Simulation summary

Q: What does OFR2 give for C14 zirconium dialuminide (P6$_3$/mmc)?
A: The a is 5.263 angstrom and the lattice constant c is 8.701 angstrom.
In experiments on ZrAl2 (P63/mmc), a = 5.284, c = 8.75 Å (295 K, powder X-ray diffraction).

Q: What does vdW-DF3-opt2 give for tellurium(IV) chloride (C2/c)?
A: The a is 16.673 angstrom, the b-axis lattice constant is 10.400 angstrom, the lattice constant c is 14.884 angstrom and the unit-cell angle β is 116.77 °.